compound & symmetry & case & method & remark & result & experiment \\
\hline
MoSSe & P-3m1 & - & GFN1-xTB (tight binding) & doubtful: it relaxed to a cell whose proportions differ from the given one's by over 8% & volume 19.1 Å³/atom & - \\
MoWGeSi$_{3}$ & Amm2, No. 38 & -2.25% axial strain along [001] at fixed cross-section & DFT (PBE) & doubtful & density of states within about 0.2 eV of the Fermi level 0.093 states/eV per atom & - \\
beta-Ag$_{2}$Se & - & (001) biaxial strain, ε = -1.5% & DFT (PBEsol) & - & energy relative to the unstrained cell 1.496 meV/atom; mean in-plane stress, positive in tension -0.771 GPa & - \\
Ge2SiN4 & Pm & +2% uniaxial strain along [010], other dimensions held & DFT (PBE) & - & theoretical band gap 2.91 eV & - \\
Cs$_{2}$GeCl$_{3}$I$_{3}$ & R3m, No. 160 & +1.5% strain applied along the [0001] axis & GW (G₀W₀@PBE) & - & theoretical band gap 1.47 eV & - \\
Al$_{2}$CoRu & I4mm, No. 107 & - & MACE-MPA-0 (machine-learned potential) & - & formation energy -0.64 eV/atom & - \\
SrAl2HfO6 & P4/mmm & on the lattice of BaAl2HfO6 & DFT (r2SCAN) & doubtful & hole mass (harmonic mean over directions) 0.888 m_e & - \\
Y3TaO7 & C2221 & -3% biaxial strain in the (001) plane & DFT (PBEsol) & - & theoretical band gap 3.40 eV & - \\
alpha-quartz SiO$_{2}$ & P3$_{2}$21, No. 154 & (0001) biaxial strain, ε = +1% & PET-OMAD-S+D3(BJ) (machine-learned potential) & - & volume 12.6 Å³/atom & unstrained SiO2 (P3121): volume 12.58 Å³/atom (diffraction) \\
TaV & P-3m1, No. 164 & - & DFT-LDA & - & density of states within about 0.2 eV of the Fermi level 1.581 states/eV per atom; mean Fermi velocity 2.292 10⁵ m/s & - \\
Bi2S3 & R-3m & -1.5% biaxial strain in the (0001) plane & PET-MAD-S 1.6+D3(BJ) (machine-learned potential) & - & lowest optical phonon at the zone centre (negative if imaginary) 40.90 cm⁻¹ & - \\
C54 TiSi$_{2}$ & Fddd, No. 70 & -0.75% strain applied along the [100] axis & DFT (PBE) & - & longest distance from Ti to its first shell of neighbours 2.789 Å; mean transverse strain 0.112 % & - \\
LiAlS2 & P3m1 & - & DFT-LDA & without LO-TO splitting & highest zone-center phonon frequency 567 cm-1 & - \\
Mo$_{2}$S$_{3}$Se & P3m1, No. 156 & (0001) biaxial strain, ε = +1.5% & PBE+D3(BJ) & - & volume 18.3 Å³/atom & - \\
WNbS$_{3}$Se & C2/m, No. 12 & (100) biaxial strain, ε = +1.5% & GFN1-xTB (tight binding) & - & mean in-plane stress, positive in tension 2.296 GPa & - \\
AgNa$_{5}$F$_{6}$ & P2/m, No. 10 & +1.6% strain applied along the [100] axis & PET-MAD-S 1.6 (machine-learned potential) & - & volume 12.7 Å³/atom & - \\
ZnPbS$_{2}$ & P3m1, No. 156 & - & PET-OMat-S (machine-learned potential) & - & formation energy -0.53 eV/atom & - \\
Ru$_{2}$CaSrO$_{6}$ & I-42m, No. 121 & (001) biaxial strain, ε = +1% & DFT (PBEsol) & - & strain normal to the (001) plane -2.019 % & - \\
Pb$_{2}$BaAs$_{2}$O$_{8}$ & P1, No. 1 & (010) biaxial strain, ε = +2% & RPBE & - & theoretical band gap 3.32 eV & - \\
TlCuO & Cmcm & - & DFT-LDA & - & lowest optical phonon at the zone centre (negative if imaginary) -91.94 cm⁻¹ & - \\
NbAs & I41md & - & PET-OMAD-S (machine-learned potential) & - & shear modulus (Hill average) 75.12 GPa; Young's modulus (Hill average) 194.0 GPa; elastic constant C11 242.4 GPa; elastic constant C12 147.4 GPa; elastic constant C13 109.9 GPa; elastic constant C33 195.8 GPa & - \\
Zn$_{7}$MnGe$_{4}$O$_{16}$ & P-1, No. 2 & - & DFT (r2SCAN) & - & net magnetic moment 0.18 μB/atom & - \\
cubic CsGeI$_{3}$ & - & - & DFT (PBEsol) & - & theoretical band gap 0.29 eV & CsGeI3 (R3m): band gap 1.53 eV \\
WCrB8 & C2/m & +3.6% biaxial strain in the (001) plane & MACE-MPA-0 (machine-learned potential) & - & energy relative to the unstrained cell 37.42 meV/atom; mean in-plane stress, positive in tension 19.49 GPa & - \\